Calculated properties

Q: What does r2SCAN+D3(BJ) give for a sheet of LuSbI6 (C2) (1 layer)?
A: The computed band gap is 2.99 eV.

Q: What does SCAN give for the (11-20) surface of Mg4CdTe5 (R3m) (6.8 Å film)?
A: The ionization potential is 5.81 eV.

Task: estimate the r²SCAN result for EuPtGe (P213).
Answer: mean atomic volume 23.2 Å3/atom
Experimentally, it has a volume of 23.43 Å³/atom (diffraction).

Task: estimate the r2SCAN+D3(BJ) result for AgCu2 (Cm).
Answer: density of electronic states g(E) within roughly 0.4 eV on either side of the Fermi level 0.280 states/eV per atom